crystal, symmetry, system, theory, remark, result, observed
Al2NP, P3m1, "(11-20) surface, 6.9 Å film", DFT-HSE06, -, calculated minimum vertical band gap 2.418 eV, -
hexagonal K3Sb, No. 194, "(0001) surface plane, 16.0 Å film", DFT-PBEsol, -, CBM depth below vacuum 1.9 eV, "K3Sb (hexagonal, P63/mmc): electron affinity = 1.6 eV (n-type)"
stannite SnCdCu2Se4, -, "neutral Va_Se, 32-atom cell, from the pure elements", PET-OMat-S (machine-learned potential), -, E_form 1.4 eV, -
trigonal GaAl2N3, No. 156, "Cd_Al (site 1 of 4), 1 in 16", DFT-r2SCAN, -, cell length a 3.146 Å; lattice parameter c 15.31 Å; average distance from the impurity site to the 4 nearest atoms 2.153 Å; relative change in volume per atom 1.902 %, -
trigonal ordered In0.5Ga0.5Se, No. 164, "atomically thin sheet, 4 layers", PBE+D3(BJ), -, electron effective mass m* 0.13 m0, -
trigonal AlIn2P3, No. 164, "(10-10) surface plane, 9.8 Å film", DFT-PBEsol, -, E_surf 0.8 J m⁻², -
tetragonal Sn4PbSeTe4, No. 107, "(100) surface plane, 4.5 Å film", DFT-PBE, -, CBM depth below vacuum 3.7 eV, -
orthorhombic AlY2Si2, No. 71, -, DFT-r2SCAN, -, cell length a 4.078 Å; lattice constant b 5.698 Å; lattice parameter c 8.753 Å, "a = 4.05, b = 5.748, c = 8.663 Å (single crystal, single-crystal X-ray diffraction, on the paper's own axes)"
MoV2O8, -, "Hf_V (site 2 of 2) in a sheet, 1 in 6", DFT-r2SCAN, doubtful: it includes the strain energy of another functional's geometry, ΔE_sub -0.2 eV, -
monoclinic Ge2Si3C3Sn2, No. 8, "neutral Va_Ge (3-fold site), 30-atom cell, from the pure elements", PET-OMAD-S (machine-learned potential), -, E_form 0.9 eV, -
Fe2Pt8CoNi5, I-42m, -, DFT-PBE, -, electronic density of states near the Fermi level (within about 0.4 eV) 1.068 states/eV per atom; spin polarisation in the vicinity of the Fermi level -31.79 %; largest on-site spin moment 2.994 μ_B; ΔH_mix relative to FePt4Ni3 (P-4m2) and FePt4Co3 (P-4m2) -3.021 meV atom⁻¹, -
rutile HfO2, No. 136, -, DFT-PBE, -, cell volume per atom 13 Å³ per atom, HfO2 (P21/c): volume = 11.53 Å³/atom (diffraction)
rhombohedral TaSTe, No. 160, "atomically thin sheet, 4 layers", rVV10, -, energy of cleavage 0.5 J m⁻², -
cubic Ag2O, No. 224, "(111) surface plane, 13.6 Å film", HSE06+D3(BJ), -, CBM depth below vacuum 4.1 eV, -
tetragonal ordered Zn0.5Cd0.5Te, No. 122, "(110) surface plane, 8.9 Å film", MACE-MPA-0 (machine-learned potential), -, E_surf 0.2 J m⁻², -
orthorhombic Ru2WZr3Si3, No. 38, "(010) surface plane, 5.9 Å film", DFT-PBE, -, work function Φ 3.9 eV, -